{"compound": "CdI2-type platinum dioxide", "method": "DFT-LDA", "lowest q = 0 optical phonon frequency ν_opt (minus sign if imaginary) [cm⁻¹]": 522.8}
{"compound": "antifluorite beryllium carbide", "system": "-1.5% uniaxial strain along [110]", "method": "CHGNet 0.3.0 (machine-learned potential)", "E_strain [meV atom⁻¹]": 0.138, "uniaxial stress (+ tensile, − compressive) [GPa]": -0.453}
{"compound": "3R-copper aluminum oxide", "method": "GGA-PBEsol", "remark": "without LO-TO splitting", "highest optical phonon frequency at Γ [cm⁻¹]": 753, "experiment": "highest zone-centre phonon 767 cm⁻¹ (delafossite, powder, Raman spectroscopy)"}
{"compound": "CdMgS2", "space_group": "#160", "system": "+1.5% biaxial strain in the (0001) plane", "method": "GLLB-SC", "theoretical direct band gap [eV]": 3.456}
{"compound": "PdAg3Cu2Sn2", "space_group": "#6", "method": "vdW-DF-cx", "near-Fermi-level density of states (DOS, window half-width ≈ 0.2 eV) [states/eV per atom]": 0.306}
{"compound": "2H-copper indium oxide", "method": "MACE-MPA-0 (machine-learned potential)", "lowest q = 0 optical phonon frequency ν_opt (minus sign if imaginary) [cm⁻¹]": 32.97}
{"compound": "InAl2NP2", "space_group": "#119", "system": "on the lattice of InAl2NAs2", "method": "r²SCAN", "theoretical direct band gap [eV]": 0.567}
{"compound": "Hf2ZrGeO8", "space_group": "#38", "method": "r2SCANh", "theoretical energy gap [eV]": 3.78}